{"compound": "Ti3Nb2C4", "space_group": "C2/m", "method": "r²SCAN", "cell volume per atom [Å³ per atom]": 12}
{"compound": "Rb2SbF5", "space_group": "Cmcm", "method": "HSE06", "cell volume per atom [Å³ per atom]": 20}
{"compound": "Ca4Bi2O9", "space_group": "P-3c1", "method": "r2SCANh", "cell volume per atom [Å³ per atom]": 14}
{"compound": "CaTiO3", "space_group": "#148", "method": "HSE06", "cell volume per atom [Å³ per atom]": 12, "measured": "CaTiO3 (Pnma): volume = 11.17 Å³/atom (diffraction)"}
{"compound": "Hf3Zr9O4", "space_group": "R32", "method": "r²SCAN", "cell volume per atom [Å³ per atom]": 18}
{"compound": "huntite-type PrGa3(BO3)4", "method": "r²SCAN", "cell volume per atom [Å³ per atom]": 10}
{"compound": "SrSeO4", "space_group": "#88", "method": "r2SCAN+rVV10", "cell volume per atom [Å³ per atom]": 14, "measured": "SrSeO4 (P21/c): volume = 14.52 Å³/atom (diffraction)"}
{"compound": "AgMg2AlTe4", "space_group": "#31", "method": "r²SCAN", "cell volume per atom [Å³ per atom]": 32}